{"compound": "rhombohedral In3Al2As4Sb", "space_group": "R3m", "method": "PBEsol", "volume [Å³ per atom]": 27.3}
{"compound": "C18H10Cl2O2S2", "space_group": "P21/c", "method": "r2SCAN+D4", "volume [Å³ per atom]": 11.1, "measured": "volume 11.04 Å³/atom (130 K, diffraction)"}
{"compound": "orthorhombic C6H18AlCl3N2", "space_group": "Pnma", "system": "+2% uniaxial strain along [100]", "method": "rVV10", "volume [Å³ per atom]": 9.8, "measured": "unstrained C6H18AlCl3N2 (Pnma): volume 10.38 Å³/atom (203 K, diffraction)"}
{"compound": "monoclinic Nb2As2P", "space_group": "Cm", "method": "PBEsol", "volume [Å³ per atom]": 17.8}